When Ca2RuH6 (Fm-3m) (on the lattice of Sr2RuH6) is calculated with hybrid DFT (HSE06), the calculated smallest direct gap is 3.620 eV. When SrGa2P2 (P63/mmc) is calculated with r2SCANh, the calculated smallest direct gap is 1.301 eV. When Li2Nb2Se3S (P3m1) is calculated with hybrid DFT (HSE06), the calculated smallest direct gap is 1.508 eV. When arsenopyrite-type RuSbTe (P2_1/c) is calculated with vdW-DF3-opt2, the calculated smallest direct gap is 0.952 eV. Experiment gives it a band gap of 0.5 eV (thermal gap, from data above 500 K, resistivity vs temperature). We ran evGW0@r2SCAN on Tl2CdZnF6 (Fm-3m) (on the lattice of Cs2CdZnF6) and found that its calculated smallest direct gap is 7.212 eV. When Na2NiZnO4 (P2/m) (+2.4% uniaxial strain along [100]) is calculated with HISS (remark: doubtful), the calculated smallest direct gap is 1.965 eV. We ran evGW0@r2SCAN on Ca2Y4SO7 (R3m) (on the lattice of Ca2In4SO7) and found that its calculated smallest direct gap is 5.679 eV. We ran B1WC on InS (R-3m) and found that its calculated smallest direct gap is 1.591 eV. Experimentally, InS (β, orthorhombic) has a smallest direct gap of 2.58 eV. We ran GW (G₀W₀@HSE06) on Cd2HgSTe2 (Imm2) and found that its calculated smallest direct gap is 0.987 eV. We ran hybrid DFT (HSE06) on CdPb2SeTe2 (I-4m2) (on the lattice of CdHg2SeTe2) and found that its calculated smallest direct gap is 0.790 eV. We ran hybrid DFT (HSE06) on silver aluminum sulfide (P4_2/m) (on the lattice of AgAlSe2) and found that its calculated smallest direct gap is 4.124 eV. Measurements on AgAlS2 (I-42d) find a band gap of 3.19 eV (the energy of the direct band-edge exciton, at 300 K, by thermoreflectance spectroscopy, on a single crystal). We ran hybrid DFT (HSE06) on Tl2PtBr5F (I4mm) and found that its calculated smallest direct gap is 2.319 eV. We ran DFT-PBEsol on KRbLaYTe4 (P2/m) and found that its calculated smallest direct gap is 1.349 eV. When SrZrSi2O7 (C2) (+2% biaxial strain in the (001) plane, other dimensions held) is calculated with HSEsol, the calculated smallest direct gap is 6.201 eV. We ran hybrid DFT (HSE06) on half-Heusler TaFeSb (F-43m) (+1.6% biaxial strain in the (111) plane) and found that its calculated smallest direct gap is 2.387 eV. We ran GW (G₀W₀@r2SCAN) on NaAgCdSiO4 (I-4) and found that its calculated smallest direct gap is 3.215 eV. We ran hybrid DFT (HSE06) on Ga2Al2BP5 (R3m) (on the lattice of Ga2Al2BAs5) and found that its calculated smallest direct gap is 1.307 eV. When PbCdSe2 (R-3m) is calculated with DFT-PBEsol, the calculated smallest direct gap is 0.664 eV. When Bi3InS6 (R3m) is calculated with HSE06+D3(BJ), the calculated smallest direct gap is 1.271 eV, the hole eff. mass (directional harmonic avg.) is 0.524 mₑ, the modulus of rigidity (Hill average) is 20.71 GPa, the Hill Young's modulus E_H is 53.74 GPa, the elastic modulus C11 is 93.92 GPa and the elastic modulus C12 is 49.72 GPa. When Cs3TlF4 (R3m) (-2% biaxial strain in the (0001) plane) is calculated with MS2, the calculated smallest direct gap is 4.672 eV. When TiAuGa (F-43m) (-2.4% biaxial strain in the (001) plane) is calculated with DFT (LDA), the calculated smallest direct gap is 0.675 eV. When SrLa2SnO6 (R-3) (-1.5% uniaxial strain along [11-20]) is calculated with WC, the calculated smallest direct gap is 4.032 eV. When LaSeO3Cl (P2_1/m) is calculated with HISS, the calculated smallest direct gap is 7.185 eV, the modulus of rigidity (Hill average) is 13.97 GPa, the Hill Young's modulus E_H is 37.80 GPa, the Poisson's ratio (Hill) is 0.352, the polycrystalline P-wave velocity is 4.145 km/s and the transverse acoustic velocity v_T in polycrystalline form is 1.978 km/s. We ran DFT (LDA) on ZnHfO3 (R3c) and found that its calculated smallest direct gap is 3.522 eV. When BaMg2Sb2 (C2/c) is calculated with hybrid DFT (HSE06), the calculated smallest direct gap is 1.796 eV. We ran HLE17 on Pb3CdSTe3 (R3m) and found that its calculated smallest direct gap is 1.320 eV. We ran hybrid DFT (HSE06) on SrP4 (P2_1/c) and found that its calculated smallest direct gap is 1.363 eV. When KNa2Au3P2 (R-3m) is calculated with r2SCAN+SOC, the calculated smallest direct gap is 0.498 eV. We ran B3PW91 on Pb4Hg3S6Se (R3m) (at 1 GPa) and found that its calculated smallest direct gap is 1.482 eV. We ran B1WC on CaPbHf2O6 (Imm2) (+2% biaxial strain in the (100) plane) and found that its calculated smallest direct gap is 4.490 eV. When Bi3AsSe6 (R3m) is calculated with HISS, the calculated smallest direct gap is 0.678 eV. When Mg2Cd2SeTe3 (Amm2) is calculated with DFT-PBEsol, the calculated smallest direct gap is 1.147 eV.